When X2-yttrium orthosilicate is calculated with DFT (PBEsol), the E_form is -3.45 eV per atom. As measured, Y2SiO5 (C2/c) has a formation enthalpy of -2868 kJ/mol (high-temperature drop solution calorimetry).

When Y2C electride [R-3m] is calculated with vdW-DF3-opt2, the E_form is -0.36 eV per atom.

When Heusler Co2MnSi [Fm-3m] is calculated with PET-OMat (a learned potential that was trained on PBE), at its own relaxed structure and not DFT's, the E_form is -0.43 eV per atom. Measurements on Co2MnSi (Fm-3m) find a formation enthalpy of -169 kJ/mol (at 298 K, by direct synthesis calorimetry).

When tetragonal Au2Y [I4/mmm] is calculated with hybrid DFT (HSE06), the E_form is -0.88 eV per atom. As measured, it has a formation enthalpy of -253.8 kJ/mol, or -0.8768 eV/atom (high-temperature direct synthesis calorimetry).

We ran BEEF-vdW on orthorhombic Nb2K4S11 [Pca21] and found that its E_form is -0.96 eV per atom.

We ran PBE0 on GaNb4S8 [F-43m] and found that its E_form is -1.17 eV per atom.

We ran revPBE on theta-Al13Fe4 [C2/m] and found that its E_form is -0.31 eV per atom.

We ran RPA on orthorhombic trinickel boride (Ni3B) [Pnma] (at the r²SCAN equilibrium geometry) and found that its E_form is -0.17 eV per atom. As measured, Ni3B (Pnma) has a formation enthalpy of -88.9 kJ/mol (orthorhombic, 298 K).

We ran r2SCAN+D3 on TaCl3 [C2/m] and found that its E_form is -1.48 eV per atom. Measurements on TaCl3 (phase not stated) find a formation enthalpy of -581.6 kJ/mol (298 K).

When beta-Ge3N4 [P63/m] is calculated with PBE0, the E_form is -0.10 eV per atom. As measured, Ge3N4 (phase not stated) has a formation enthalpy of -61.9 kJ/mol (298 K).

When B2 CoTi is calculated with RPBE, the E_form is -0.39 eV per atom. In experiments on it, the formation enthalpy is -82.6 kJ/mol (298 K, direct synthesis calorimetry).

We ran DFT (r2SCAN) on hexagonal perovskite Ta4Ba5O15 and found that its E_form is -3.32 eV per atom.

When TbB4 [P4/mbm] is calculated with optB88-vdW, the E_form is -0.63 eV per atom.

We ran MS2 on PbBi2S4 [Pnma] and found that its E_form is -0.42 eV per atom.

We ran B3LYP on alpha-Bi2O3 [P21/c] and found that its E_form is -1.18 eV per atom. Experimentally, it has a formation enthalpy of -574 kJ/mol (monoclinic, 298 K).

We ran PET-OMat (a learned potential that was trained on PBE), at its own relaxed structure and not DFT's on B2 RhY [Pm-3m] and found that its E_form is -0.84 eV per atom. In experiments on it, the formation enthalpy is -152.2 kJ/mol (powder, direct synthesis calorimetry at 1473 K).

When chalcopyrite copper aluminum diselenide is calculated with rev-vdW-DF2, the E_form is -0.64 eV per atom.

We ran optB86b-vdW on tetragonal copper cobalt tin sulfide (Cu2CoSnS4) [I-42m] and found that its E_form is -0.35 eV per atom.

We ran hybrid DFT (HSE06) on hexagonal Sn3Sc5 [P63/mcm] and found that its E_form is -0.75 eV per atom.

We ran vdW-DF-cx on AlTa4C3 MAX phase and found that its E_form is -0.66 eV per atom.

We ran PET-OMATPES (a learned potential that was trained on r2SCAN), at its own relaxed structure and not DFT's on hexagonal Sc5Si3 [P63/mcm] and found that its E_form is -0.80 eV per atom. Experimentally, Sc5Si3 (P63/mcm) has a formation enthalpy of -719.1 kJ/mol (solute-solvent drop calorimetry at 1473 K).

We ran rev-vdW-DF2 on calcite-type gallium borate [R-3c] and found that its E_form is -2.25 eV per atom.

When FeBr2 [P-3m1] is calculated with revPBE (remark: it relaxed far from the starting structure), the E_form is -0.44 eV per atom. Experiment gives FeBr2 (P-3m1) a formation enthalpy of -59.5 kcal/mol (298 K).

We ran B3LYP on antifluorite magnesium silicide and found that its E_form is -0.27 eV per atom. Experiment gives it a formation enthalpy of -67 kJ/mol.